Formula	Symmetry	Functional	Result	experiment
InGa$_{4}$As$_{5}$	I$\bar{4}$m2	DFT (PBEsol)	elastic constant C44 48.51 GPa; Poisson's ratio (Hill average) 0.256; Vickers hardness (empirical estimate) 5.810 GPa; longitudinal speed of sound in a polycrystal 4.666 km/s; transverse speed of sound in a polycrystal 2.674 km/s; elastic Debye temperature 307.9 K	-
4H-SnS$_{2}$	-	DFT (LDA)	calculated band gap 0.80 eV	band gap = 2.22 eV (4-layer polytype, optical absorption)